Q: What does PBEsol give for Al4FeMn (P4/mmm, No. 123)?
A: The magnetization M is 0.16 Bohr magnetons per atom.

Q: What does PBEsol give for SnHgSrBa (P4/mmm, No. 123) (2/2 SL)?
A: The N(E) within ~0.4 eV of EF is 0.549 states/eV per atom.

Q: What does HSE06 give for MoSi (Pnma)?
A: The calculated Eg is 0.00 eV.

Task: estimate the LDA result for SnZrS4 (C2/m, No. 12).
Answer: N(E) within ~0.4 eV of EF 0.169 states/eV per atom

Q: What does HISS give for AgAl (P-6m2, No. 187) (1/1 SL)?
A: The bulk modulus is 97 GPa.

Q: What does PBEsol give for InAg2 (Cmcm, No. 63)?
A: The N(E) within ~0.4 eV of EF is 0.274 states/eV per atom.

Task: estimate the MS2 result for Pt3Rb2Se4 (Fmmm, No. 69) (remark: doubtful: it includes the strain energy of another functional's geometry).
Answer: heat of formation -0.65 eV per atom

Q: What does PBEsol give for Cu3KRbCsAsP (R3m, No. 160) (2/2 SL)?
A: The heat of formation is -0.24 eV per atom.

Task: estimate the r²SCAN result for Pb2CdSnS4 (P2/m).
Answer: heat of formation -0.59 eV per atom

Task: estimate the SevenNet-0+D3(BJ) (machine-learned potential) result for ordered Ag2SiTe0.5S0.5Se2 (Cm, No. 8) (1/1 SL).
Answer: Debye temperature from elastic constants 147.2 K

Task: estimate the PBEsol+DMFT result for Ta2WTi (P4/mmm).
Answer: maximum long-time d-shell magnetic moment in the paramagnetic phase 0.258 Bohr magnetons, largest equal-time local magnetic moment of any d shell 1.634 Bohr magnetons and mass enhancement factor 1.091

Q: What does PBEsol give for A-type Lu2O3 (P-3m1, No. 164)?
A: The atomic volume is 12.6 Å3/atom.
When Lu2O3 (I213) is measured, the volume is 13.94 Å³/atom (diffraction).

Q: What does r²SCAN give for ordered Ta0.5Nb0.5MnFe (Pmma, No. 51) (2/2 SL)?
A: The calculated Eg is 0.00 eV.

Q: What does PBEsol give for Ga4PN2Sb (I-4, No. 82)?
A: The electron band mass is 0.06 m_0.

Q: What does MACE-MPA-0+D3(BJ) (machine-learned potential) give for CuHg2BSe2S2 (P-4) (2 + 2 superlattice)?
A: The arithmetic mean of the Voigt and Reuss shear moduli is 17.60 GPa, the Hill-averaged Young's modulus is 48.69 GPa, the isotropic Poisson ratio (VRH) is 0.383, the longitudinal acoustic velocity (polycrystalline average) is 3.637 km s⁻¹, the S-wave velocity of the polycrystalline material is 1.583 km s⁻¹ and the Debye temperature from elastic constants is 194.1 K.

Task: estimate the LDA result for NbS2H (R3m, No. 160).
Answer: atomic volume 14.1 Å3/atom

Task: estimate the r²SCAN result for SnV2Sb (Pmmm, No. 47) (1/1 SL).
Answer: volumetric mass density 7.288 g/cm³, average nearest-neighbor distance ⟨dNN⟩ 2.723 Å, lattice constant a 4.552 Å, b 5.446 Å, c-axis lattice parameter 9.439 Å and average bond length from Sn to its 6 closest atoms 2.758 Å

Q: What does PBEsol give for Co4Ir2MoNb (C2, No. 5) (2/2 SL)?
A: The heat of formation is -0.26 eV per atom.

Q: What does LDA give for NbMoCN (P-3m1) (2 + 2 superlattice)?
A: The calculated Eg is 0.00 eV.

Q: What does rMS-RPBEl give for FeMo4 (I4/m, No. 87)?
A: The magnetization M is 0.47 Bohr magnetons per atom.

Task: estimate the GAM result for AlNb (I4_1/amd, No. 141) (remark: doubtful: it includes the strain energy of another functional's geometry).
Answer: heat of formation -0.25 eV per atom

Task: estimate the PBEsol result for MnRhZn2 (P4/mmm) (remark: doubtful).
Answer: magnetocrystalline anisotropy energy E_MCA (positive favors an easy axis) 0.040 meV/atom and volumetric magnetocrystalline anisotropy Kmc (positive for easy axis, negative for easy plane) 0.485 MJ/m³

Q: What does rev-vdW-DF2 give for Al3PtCu (P2/m, No. 10) (1/1 SL)?
A: The N(E) within ~0.4 eV of EF is 0.208 states/eV per atom.

Task: estimate the r²SCAN result for TiCrAu10 (Pmmm) (1 + 1 superlattice).
Answer: N(E) within ~0.4 eV of EF 0.493 states/eV per atom, near-EF spin polarization 19.85 % and maximum site-projected spin moment 3.894 Bohr magnetons